A sheet of InScSTe2 was studied in r²SCAN, where its theoretical band gap equals 0.5 eV.

HfTiSiGe (space group Pm) was studied in GGA-PBE, where its cell volume per atom equals 17 Å³ per atom.

HfTiZr2N4 (space group P2/m) (2 + 2 superlattice) was studied in GGA-PBE, where its average distance from Hf to its 6 nearest neighbors equals 2.253 angstrom and its average distance from Ti to its 6 nearest neighbors equals 2.219 angstrom.

Within PBEsol0, hexagonal CsVBr3 (space group P6_3/mmc, #194) (remark: not the ground state) is found to have a largest local magnetic moment (spin contribution) of 2.668 μ_B. In experiments on it, the ordered moment is 1.87 μB (CsNiCl3 type, for V, neutron diffraction).

Within LDA, hexagonal BaPtAs (space group P6_3/mmc, #194) is found to have a density of states within about 0.4 eV of the Fermi energy of 0.577 states/eV per atom.

orthorhombic ordered Ta0.5Nb0.5WMo (space group Aem2, #39) (2:2 superlattice) was studied in SevenNet-l3i5 (machine-learned potential), where its enthalpy of formation equals -0.1 eV atom⁻¹.

Within LDA, a sheet of HfSe2 (hafnium(IV) selenide) (parallel bilayer, Se-on-Hf stacking) is found to have an electron affinity of 5.4 eV.

Within PET-OMAD-S (machine-learned potential), trigonal HfMoCN (space group P3m1, #156) (1:1 superlattice) is found to have a cell volume per atom of 11 Å³ per atom.

Within GGA-PBE, monoclinic TaSnSe2S2 (space group Pm, #6) (1:1 superlattice) is found to have a theoretical band gap of 0.0 eV.

Within LDA, a sheet of TaSe2 (remark: doubtful: it includes the strain energy of another functional's geometry) is found to have an enthalpy of formation of -0.8 eV atom⁻¹.

monoclinic ordered Zr0.5Ti0.5Si0.5Ge0.5 (space group Pm, #6) was studied in r²SCAN, where its density of states within about 0.4 eV of the Fermi energy equals 0.351 states/eV per atom.

Within r²SCAN+rVV10, a sheet of NbS2 (niobium disulphide) is found to have an E_vac − E_F of 6.2 eV.

Within r²SCAN, chalcopyrite AgInSe2 (space group I-42d) is found to have a cell volume per atom of 28 Å³ per atom. Measurements on it find a volume of 27.00 Å³/atom (diffraction).

Within rev-vdW-DF2, trigonal TiSeS (space group P3m1, #156) (3:3 superlattice) (remark: doubtful) is found to have a density of states within about 0.4 eV of the Fermi energy of 0.279 states/eV per atom.

Within AM05, tetragonal AgCuIn2S4 (space group I-4, #82) is found to have an enthalpy of formation of -0.4 eV atom⁻¹.

monoclinic ordered In0.25Ga0.25Al0.5P (space group Pm, #6) (1:1 superlattice) was studied in LDA, where its average distance from Ga to its 4 nearest neighbors equals 2.370 angstrom and its average distance from In to its 4 nearest neighbors equals 2.491 angstrom.

BaSrZr2O6 (space group P4/mmm) was studied in PBE0@PBE, where its theoretical band gap equals 5.8 eV.

Within GGA-PBEsol, Pt3PdSi4 (space group Pm) is found to have a lattice parameter a of 5.558 angstrom, a unit cell dimension b of 3.578 angstrom, a lattice constant c of 5.955 angstrom, a theoretical density of 11.27 g/cm3, an average nearest-neighbour interatomic distance of 2.422 angstrom and an angle β between the conventional lattice vectors a and c of 90.11 deg.

Within GGA-PBEsol, orthorhombic W2TiRuIr4 (space group Pmm2, #25) (1:1 superlattice) is found to have a cell volume per atom of 14 Å³ per atom.

Within HSE06@PBE, a sheet of Bi2Se2Te (bilayer, 180° twist, Se on top of Te) is found to have an electron affinity of 4.5 eV.

SbAsS2I2 (space group Pmc21) (2 + 2 superlattice) was studied in r²SCAN+D3(BJ), where its average distance from As to its 3 nearest neighbors equals 2.472 angstrom.

rhombohedral ordered ScAl0.5Ga0.5O3 (space group R3, #146) was studied in GGA-PBEsol, where its CBM effective mass equals 0.58 mₑ.

Within GGA-PBEsol, orthorhombic ErThAu2 (space group Pmma, #51) (1:1 superlattice) is found to have an enthalpy of formation of -0.8 eV atom⁻¹.

CoPtNi4Cu2 (space group P3m1) (1 + 1 superlattice) was studied in GGA-PBEsol, where its enthalpy of formation equals 0.1 eV atom⁻¹.

Mo4NiPtAg2 (space group Pmm2) (2 + 2 superlattice) was studied in GGA-PBEsol (remark: doubtful: it includes the strain energy of another functional's geometry), where its enthalpy of formation equals 0.2 eV atom⁻¹.

Within rev-vdW-DF2, trigonal ordered W0.5Mo0.5STe (space group P3m1, #156) is found to have a theoretical band gap of 0.5 eV.

Within SCAN, TiCoPtAl (space group Pmmm) (remark: doubtful: the average over energy may be far from the value at the Fermi level itself, and can even change the other way) is found to have a density of states within about 0.4 eV of the Fermi energy of 0.772 states/eV per atom.

Within vdW-DF-cx, a sheet of MoTe2 (molybdenum(IV) telluride) (bilayer, 0° twist, Te atop Te) is found to have an ionization energy of 5.0 eV.

Within MS2, dhcp aluminium (space group P6_3/mmc, #194) is found to have a density of states within about 0.4 eV of the Fermi energy of 0.401 states/eV per atom.

Within GGA-PBEsol, monoclinic ordered Cd0.75Zn0.25Te0.25S0.25Se0.5 (space group Pm, #6) (1:1 superlattice) is found to have a theoretical density of 5.538 g/cm3, a lattice parameter a of 6.939 angstrom, a unit cell dimension b of 4.254 angstrom, a lattice constant c of 7.316 angstrom, an angle β between the conventional lattice vectors a and c of 90.41 deg and an average distance from S to its 4 nearest neighbors of 2.491 angstrom.

A sheet of CuI (cuprous iodide) (parallel bilayer, I-on-Cu stacking) was studied in PBE+D3(BJ), where its interlayer binding energy of the bilayer equals 0.320 J m⁻².

cubic Be4CuCd (space group F-43m, #216) was studied in SevenNet-0 (machine-learned potential), where its shear modulus (VRH average) equals 36.88 GPa, its E_VRH equals 101.5 GPa, its elastic constant C11 equals 187.1 GPa, its elastic constant C12 equals 110.1 GPa, its elastic constant C44 equals 35.83 GPa and its Poisson's ratio (Voigt–Reuss–Hill average) equals 0.376.